DFT results

Q: What does PBEsol give for Cs2Au2ZrS3Se [P1, no. 1]?
A: The calculated bandgap energy is 1.2 eV.

Q: What does PET-OMAD-S (machine-learned potential) give for Bi2O2Se (bismuth oxyselenide) [I4/mmm, no. 139] (pressure: 2.5 GPa)?
A: The volume per atom is 18 Å^3/atom.
When Bi2O2Se (I4/mmm) at ambient pressure is measured, the volume is 18.49 Å³/atom (diffraction).

Task: estimate the r2SCAN result for Ni2GaGe [P63/mmc, no. 194].
Answer: E_f -0.2 eV atom⁻¹

Task: estimate the HSE06 result for CdMn2SnO6 [R3].
Answer: volume per atom 12 Å^3/atom

Task: estimate the r2SCAN+D3(BJ)-ATM result for Sr2HfPtO6 [C2/m, no. 12] (remark: doubtful: it includes the strain energy of another functional's geometry).
Answer: E_f -2.7 eV atom⁻¹

Q: What does HSE06 give for SrCu2O2 [I41/amd] (-1% uniaxial strain along [001])?
A: The calculated bandgap energy is 3.2 eV.
Experiment gives SrCu2O2 (I41/amd) a band gap of 3.2 eV (p-type).

Q: What does r2SCAN give for Na2LiRhCl6 [R3, no. 146]?
A: The static dielectric constant ε0 is 6.

Q: What does r2SCAN give for MgBe4S2Se3 [R3m, no. 160]?
A: The static dielectric constant ε0 is 8.

Task: estimate the HSE06 result for InAl2P2Bi [Cm, no. 8] (lattice parameters set to InAl2P2Sb values).
Answer: calculated bandgap energy 1.2 eV

Task: estimate the PBEsol+DMFT result for CrCuTe4 [P2/m, no. 10] (biaxial ε∥ = +3%, (100) plane).
Answer: calculated bandgap energy 0.0 eV

Task: estimate the AM05 result for Mg4S2SeTe [Pm] (remark: doubtful: it includes the strain energy of another functional's geometry).
Answer: E_f -1.1 eV atom⁻¹

Task: estimate the HSE06 result for SmIr2Ge2 [I4/mmm, no. 139].
Answer: volume per atom 19 Å^3/atom